DFT results

Formula & Space group & Theory & Result & measured \\
\hline
chalcopyrite silver gallium telluride & - & DFT-r2SCAN & calculated energy band gap 0.7 eV & band gap = 1.31 eV (chalcopyrite, 300 K, direct) \\
tetragonal BaC2 & I4/mmm & rVV10 & volume 23 Å³/atom & - \\
scheelite-type lead(II) tungstate & I4$_1$/a, no. 88 & DFT-HSE06 & calculated E$_g$^dir 4.71 eV & band gap = 3.9 eV (scheelite) \\
KEuPSe$_4$ & P2$_1$/m, no. 11 & DFT-r2SCAN & Eu spin moment 6.83 μB & - \\
cristobalite-type boron phosphate & I$\bar{4}$, no. 82 & r²SCAN+D4 & heat of formation -2.5 eV/atom & - \\
LaAl & Cmcm & r²SCAN+rVV10 & cohesive energy E$_{coh}$ 4.45 eV/atom & - \\
BaCuSF (barium copper sulfur fluoride) & P4/nmm, no. 129 & DFT-r2SCAN & cohesive energy E$_{coh}$ 4.71 eV/atom & - \\
CeTe$_3$ (cerium tritelluride) & Cmcm, no. 63 & r²SCAN+D4 & a-axis lattice constant 4.398 angstrom; b-axis lattice constant 26.290 angstrom; length of lattice vector c 4.395 angstrom & b = 26.02 Å (single crystal, X-ray diffraction, on the paper's own axes) \\